Computed values

ordered PbCdSe0.5Te1.5 [Pm, monoclinic] by DFT (r2SCAN) => lattice constant a 7.722 Å, lattice constant b 4.463 Å, lattice constant c 8.487 Å, density 6.554 g/cm³, mean distance to the nearest neighbour 2.840 Å, β of the conventional cell 107.5 °
Ca4SbTe2Cl [I4/mmm, tetragonal] by DFT (r2SCAN) => lattice constant a 6.266 Å, lattice constant c 12.74 Å, density 3.804 g/cm³, mean distance to the nearest neighbour 3.109 Å
RaTe (radium telluride) [Fm-3m, cubic] by DFT (r2SCAN) => lattice constant a 7.265 Å, density 6.126 g/cm³, mean distance to the nearest neighbour 3.632 Å
PdGeS4 [P-1, triclinic] by r2SCAN+D3(BJ) => lattice constant a 3.455 Å, lattice constant b 5.963 Å, lattice constant c 5.897 Å, density 4.463 g/cm³, mean distance to the nearest neighbour 2.376 Å, mean distance from Ge to its 6 nearest neighbours 2.399 Å
SrZrO3 [Imma] by hybrid DFT (HSE06) => lattice constant a 5.815 Å, lattice constant b 8.165 Å, lattice constant c 5.824 Å, density 5.449 g/cm³, mean distance to the nearest neighbour 2.173 Å [lab value: SrZrO3 (Pnma): density = 5.48 g/cm³]
BiSeBr (bismuth selenobromide) [P2_1/m, monoclinic] by r2SCAN+D3(BJ) => lattice constant a 6.362 Å, lattice constant b 4.140 Å, lattice constant c 7.309 Å, density 6.347 g/cm³, mean distance to the nearest neighbour 2.898 Å, mean distance from Br to its 3 nearest neighbours 3.083 Å [lab value: BiSeBr (Pnma): density = 6.94 g/cm³ (298 K, X-ray)]
zinc-blende MgSe [F-43m], +1.2% biaxial strain in the (111) plane by DFT (r2SCAN) => lattice constant a 5.968 Å, density 3.227 g/cm³, mean distance to the nearest neighbour 2.575 Å, shortest distance from Mg to its first shell of neighbours 2.575 Å, longest distance from Mg to its first shell of neighbours 2.588 Å, strain normal to the (111) plane -0.911 % [lab value: unstrained MgSe (phase not stated): density = 4.21 g/cm³]
Sc2HfGa [P4/mmm, tetragonal] by DFT (r2SCAN) => lattice constant a 3.231 Å, lattice constant c 8.038 Å, density 6.692 g/cm³, mean distance to the nearest neighbour 2.981 Å
Y6P3TeS2 [C2/m, monoclinic] by DFT (r2SCAN) => lattice constant a 6.984 Å, lattice constant b 12.09 Å, lattice constant c 7.058 Å, density 4.832 g/cm³, mean distance to the nearest neighbour 2.777 Å, β of the conventional cell 109.3 °
Cs5HBr3F [Cm, monoclinic] by DFT (r2SCAN) => lattice constant a 16.30 Å, lattice constant b 4.775 Å, lattice constant c 12.01 Å, density 3.744 g/cm³, mean distance to the nearest neighbour 3.255 Å, β of the conventional cell 118.7 °
AgAlTe2 (silver aluminium telluride) [I-42d, tetragonal], under biaxial strain of -0.8% in the (110) plane by DFT (r2SCAN) => lattice constant a 6.374 Å, lattice constant c 12.00 Å, density 5.315 g/cm³, mean distance to the nearest neighbour 2.666 Å, shortest distance from Al to its first shell of neighbours 2.625 Å, longest distance from Al to its first shell of neighbours 2.631 Å [lab value: unstrained AgAlTe2 (chalcopyrite, I-42d): a = 6.296, c = 11.83 Å]
In2GaTe3 [P-3m1, trigonal], under biaxial strain of +1% in the (0001) plane by DFT (r2SCAN) => lattice constant a 4.364 Å, lattice constant c 10.52 Å, density 6.529 g/cm³, mean distance to the nearest neighbour 3.057 Å, shortest distance from In to its first shell of neighbours 3.057 Å, longest distance from In to its first shell of neighbours 3.116 Å
Sr2HfO4 [Pbam, orthorhombic] by hybrid DFT (HSE06) => lattice constant a 6.034 Å, lattice constant b 10.27 Å, lattice constant c 3.351 Å, density 6.680 g/cm³, mean distance to the nearest neighbour 2.208 Å, shortest distance from O to its first shell of neighbours 2.058 Å
K3Sc3Se2STe3 [Cm, monoclinic], under uniaxial strain of -0.8% in the [100] direction by DFT (r2SCAN) => lattice constant a 7.063 Å, lattice constant b 12.36 Å, lattice constant c 8.196 Å, density 4.003 g/cm³, mean distance to the nearest neighbour 2.883 Å, shortest distance from Sc to its first shell of neighbours 2.645 Å
B3N2P [I-4m2, tetragonal], under biaxial strain of +1.5% in the (110) plane by DFT (r2SCAN) => lattice constant a 2.797 Å, lattice constant c 12.04 Å, density 3.224 g/cm³, mean distance to the nearest neighbour 1.689 Å, shortest distance from N to its first shell of neighbours 1.649 Å, longest distance from N to its first shell of neighbours 1.655 Å
wurtzite-derived Mg2PN3, under biaxial strain of -1% in the (100) plane by DFT (r2SCAN) => lattice constant a 9.792 Å, lattice constant b 5.597 Å, lattice constant c 4.660 Å, density 3.163 g/cm³, mean distance to the nearest neighbour 1.776 Å, shortest distance from Mg to its first shell of neighbours 2.067 Å [lab value: Mg2PN3 (Cmc21): a = 9.759, b = 5.635, c = 4.743 Å (diffraction, on the paper's own axes)]
BaYCuSe3 [Cmcm] by hybrid DFT (HSE06) => lattice constant a 4.176 Å, lattice constant b 14.03 Å, lattice constant c 10.64 Å, density 5.612 g/cm³, mean distance to the nearest neighbour 2.669 Å
GaAlSb2 [R3m], at 4 GPa by DFT (r2SCAN) => lattice constant a 4.266 Å, lattice constant c 20.89 Å, density 5.149 g/cm³, mean distance to the nearest neighbour 2.608 Å, shortest distance from Sb to its first shell of neighbours 2.604 Å, longest distance from Sb to its first shell of neighbours 2.622 Å
Hf3S2Se3Te [P3m1, trigonal] by r2SCAN+D3(BJ) => lattice constant a 3.739 Å, lattice constant c 18.65 Å, density 7.088 g/cm³, mean distance to the nearest neighbour 2.634 Å, shortest distance from S to its first shell of neighbours 2.552 Å, longest distance from S to its first shell of neighbours 2.555 Å
V5Ru [Cmmm, orthorhombic], under biaxial strain of +1.5% in the (100) plane by DFT (r2SCAN) => lattice constant a 4.150 Å, lattice constant b 9.079 Å, lattice constant c 4.229 Å, density 7.415 g/cm³, mean distance to the nearest neighbour 2.557 Å, shortest distance from V to its first shell of neighbours 2.552 Å
SrInAlGe2 [P3m1, trigonal] by DFT-PBEsol => lattice constant a 4.357 Å, lattice constant c 7.425 Å, density 5.097 g/cm³, mean distance to the nearest neighbour 2.746 Å
FrK2I2Br [Cm, monoclinic] by DFT (r2SCAN) => lattice constant a 26.78 Å, lattice constant b 5.061 Å, lattice constant c 8.773 Å, density 3.754 g/cm³, mean distance to the nearest neighbour 3.508 Å, β of the conventional cell 109.1 °
MgZrZnSn [Pmmm] by DFT (r2SCAN) => lattice constant a 4.182 Å, lattice constant b 4.280 Å, lattice constant c 4.372 Å, density 6.358 g/cm³, mean distance to the nearest neighbour 2.992 Å
SrFe2P2 [I4/mmm, tetragonal] by DFT-PBEsol => lattice constant a 3.783 Å, lattice constant c 11.07 Å, density 5.477 g/cm³, mean distance to the nearest neighbour 2.374 Å, mean distance from Sr to its 22 nearest neighbours 3.407 Å [lab value: a = 3.825, c = 11.612 Å (crystal structure determination)]
Mg6Ga3Si2Ge [C2, monoclinic], under biaxial strain of -1.6% in the (001) plane by DFT (r2SCAN) => lattice constant a 8.755 Å, lattice constant b 9.404 Å, lattice constant c 5.744 Å, density 3.539 g/cm³, mean distance to the nearest neighbour 2.562 Å, shortest distance from Mg to its first shell of neighbours 2.655 Å
LiAg2SbS4 [I-4, tetragonal], under uniaxial strain of +1% in the [110] direction by hybrid DFT (HSE06) => lattice constant a 5.825 Å, lattice constant c 11.15 Å, density 4.151 g/cm³, mean distance to the nearest neighbour 2.421 Å, shortest distance from Sb to its first shell of neighbours 2.354 Å, longest distance from Sb to its first shell of neighbours 2.354 Å
CdSiP2 (cadmium silicon phosphide) [I-42d, tetragonal] by DFT (r2SCAN) => lattice constant a 5.694 Å, lattice constant c 10.48 Å, density 3.957 g/cm³, mean distance to the nearest neighbour 2.334 Å [lab value: a = 5.678 Å, density = 4 g/cm³ (chalcopyrite)]
TaInS2 [P-6m2] by DFT (r2SCAN) => lattice constant a 3.313 Å, lattice constant c 8.802 Å, density 7.143 g/cm³, mean distance to the nearest neighbour 2.560 Å, shortest distance from In to its first shell of neighbours 2.847 Å, longest distance from In to its first shell of neighbours 2.847 Å
Ca2PtO4 [Cmmm] by hybrid DFT (HSE06) => lattice constant a 6.812 Å, lattice constant b 9.227 Å, lattice constant c 3.218 Å, density 5.570 g/cm³, mean distance to the nearest neighbour 2.135 Å
ScAlN2 [R-3m] by DFT (r2SCAN) => lattice constant a 3.040 Å, lattice constant c 14.77 Å, density 4.213 g/cm³, mean distance to the nearest neighbour 2.116 Å, shortest distance from N to its first shell of neighbours 2.086 Å, longest distance from N to its first shell of neighbours 2.205 Å
AgGa4AlSe8 [P-42m, tetragonal] by hybrid DFT (HSE06) => lattice constant a 5.487 Å, lattice constant c 11.78 Å, density 4.893 g/cm³, mean distance to the nearest neighbour 2.415 Å
AuAgIn3Sn [Pmm2, orthorhombic] by DFT (r2SCAN) => lattice constant a 4.686 Å, lattice constant b 4.694 Å, lattice constant c 6.607 Å, density 8.776 g/cm³, mean distance to the nearest neighbour 2.863 Å, shortest distance from Ag to its first shell of neighbours 2.864 Å